Simulation summary

| Compound | Symmetry | System | Method | Remark | Result | observed |
|---|---|---|---|---|---|---|
| MoPt | P21/m | - | DFT-LDA | doubtful | mean Fermi velocity 4.027 10⁵ m/s | - |
| Cs4Na4PoTe3 | No. 107 | - | DFT (PBEsol) | - | energy of formation -0.99 eV per atom | - |
| TaRhPtCu | No. 216 | - | DFT (PBEsol) | doubtful: the cell is unstable against strain in DFT | elastic constant C11 142.8 GPa; elastic constant C12 303.3 GPa; elastic constant C44 110.5 GPa | - |
| TiTaNbC3 | No. 164 | - | BLYP | - | energy of formation -0.83 eV per atom | - |
| RbTlPb2Cl6 | No. 146 | - | AM05 | - | mean electron mass 0.84 electron masses | - |
| Ti4Zn | I4/mmm | +1.2% biaxial strain in the (100) plane | HSE06 hybrid DFT | - | volume 16.9 Å³ per atom | - |
| Zr2SnN | No. 194 | - | DFT (PBEsol) | - | bulk modulus 152 GPa | - |
| MgNbCu4 | No. 216 | - | HSE06 hybrid DFT | - | volume 14.0 Å³ per atom | - |
| ZnCdHg2SeS2Te | Pm | - | Stillinger-Weber (force field) | - | bulk modulus 62 GPa | - |
| SnPbS2 | No. 164 | - | HISS+SOC | - | density of states within about 0.4 eV of the Fermi level 0.058 states/eV per atom | - |
| stannite Cu2HgSnSe4 | No. 121 | uniaxial [110] strain of +1.5% | DFT-LDA | - | volume 23.7 Å³ per atom | unstrained Cu2HgSnSe4 (I-42m): volume = 24.25 Å³/atom (diffraction) |
| YLi4Ag | No. 216 | - | PET-OMat-S (machine-learned potential) | - | bulk modulus 30 GPa | - |
| MgGa3 | No. 221 | - | vdW-DF3-opt2 | - | density of states within about 0.2 eV of the Fermi level 0.362 states/eV per atom; mean Fermi velocity 12.18 10⁵ m/s | - |
| Ti4Ru | I4/m | - | SOGGA | - | energy of formation -0.31 eV per atom | - |
| Ge6SiC | No. 160 | uniaxial [0001] strain of +0.5% | r2SCAN meta-GGA | - | volume 19.8 Å³ per atom | - |
| ordered MoSe1.25Te0.75 | No. 156 | - | BEEF-vdW | doubtful | hole mass (harmonic mean over directions) 1.030 m_e | - |